Calculated properties

According to DFT-PBEsol, CuZn2AlSe4 (Pm) has a volume per atom of 22.0 Å3/atom. At the DFT-HSE06 level, U2Pt2Sn (P4/mbm) shows a volume per atom of 22.4 Å3/atom. According to r2SCAN+D3(BJ), Ta4Mo (I4/m) has a volume per atom of 17.3 Å3/atom. At the DFT-r2SCAN level, Hf2ZnC (R-3m) shows a volume per atom of 16.0 Å3/atom. At the HSE06+D3 level, MgAu2F8 (C2/m) shows a volume per atom of 14.1 Å3/atom. Experiment gives MgAu2F8 (P21/c) a volume of 14.02 Å³/atom (diffraction). According to DFT-PBEsol, YAgSSe (P2_1) has a volume per atom of 22.2 Å3/atom. According to PET-OMAD-S (machine-learned potential), CaY2HfP4 (P2/m) has a volume per atom of 21.0 Å3/atom. According to DFT-PBEsol, Tl4Cr2F2I5Cl (C2/m) has a volume per atom of 28.5 Å3/atom. According to DFT-r2SCAN, Co3Si3Ge (Cm) has a volume per atom of 12.7 Å3/atom. At the DFT-r2SCAN level, In3Ga2P4Sb (Cm) shows a volume per atom of 25.1 Å3/atom. At the DFT-r2SCAN level, Mg4Zn3 (P63/m) shows a volume per atom of 18.1 Å3/atom. According to PET-OMat-S (machine-learned potential), PbCdSn2Te4 (Imma) has a volume per atom of 32.5 Å3/atom. At the SevenNet-l3i5+D3(BJ) (machine-learned potential) level, 9R perovskite barium metasilicate shows a volume per atom of 11.9 Å3/atom. According to DFT-r2SCAN, HgGa2Po4 (I-42m) has a volume per atom of 35.2 Å3/atom. At the DFT-PBEsol level, BaHOCl (Pnma) (remark: doubtful: this method may have relaxed the cell to another structure than the given one) shows a volume per atom of 17.3 Å3/atom. According to DFT-PBEsol, V2MoMn (Pmma) has a volume per atom of 12.8 Å3/atom. According to DFT-HSE06, SrPbHf2O6 (Cm) has a volume per atom of 15.0 Å3/atom. According to r2SCAN+rVV10, MgZnSi2O6 (C2/c) has a volume per atom of 10.7 Å3/atom. At the rev-vdW-DF2 level, indium zinc sulfide (ZnIn2S4) (Cm) shows a volume per atom of 23.1 Å3/atom. In the lab, ZnIn2S4 (R3m) shows a volume of 22.65 Å³/atom (diffraction). According to DFT-r2SCAN, Ru3GeSi2 (P4/mmm) has a volume per atom of 12.8 Å3/atom. At the EAM (force field) level, Ti3Co2Cu (P-3m1) shows a volume per atom of 14.3 Å3/atom. At the N12 level, ZnCdHg6S4Te2Se2 (Cm) shows a volume per atom of 28.0 Å3/atom. At the DFT (LDA) level, K2PdTe2 (Immm) shows a volume per atom of 29.9 Å3/atom. At the PET-OMat-S (machine-learned potential) level, Co2VSi2 (I4/mmm) shows a volume per atom of 12.5 Å3/atom.